Ta-Re-Ru compound Ta2ReRu in Fm-3m, #225 by DFT (PBE) -> volume 16.2 Å³/atom
RbMoBr4 in C2/c by DFT (r2SCAN) -> volume 32.3 Å³/atom
Ge3InTe in P-3m1, #164 by r²SCAN+rVV10 -> volume 27.6 Å³/atom
I2MoNbSe2 in Imm2, #44 by r²SCAN+rVV10 -> volume 25.5 Å³/atom
rubidium scandium gallium fluoride Rb2ScGaF6 in Fm-3m, #225 by DFT (r2SCAN) -> volume 18.0 Å³/atom
barium hexafluorozirconate in Fm-3m, #225 by DFT (r2SCAN) -> volume 24.6 Å³/atom; vs expt.: BaZrF6 (Cmme): volume 15.02 Å³/atom (293 K, diffraction)
barium vanadium oxide BaVO3 in Cmc21, #36 by r²SCAN+U+rVV10 -> volume 17.2 Å³/atom
terbium platinum germanide TbPtGe2 in Immm, #71 by DFT (PBE) -> volume 19.8 Å³/atom; vs expt.: volume 19.14 Å³/atom (diffraction)
potassium aluminum telluride KAlTe2 in I4/mcm, #140 by DFT (PBE) -> volume 33.6 Å³/atom
Eu-Pd-Tl compound Eu2PdTl in P4/mmm, #123 by DFT (r2SCAN) -> volume 27.0 Å³/atom
ReIr3 in Pm-3m by DFT (r2SCAN) -> volume 14.2 Å³/atom
BC8 silicon by LAK -> volume 18.7 Å³/atom; vs expt.: volume 18.26 Å³/atom (diffraction)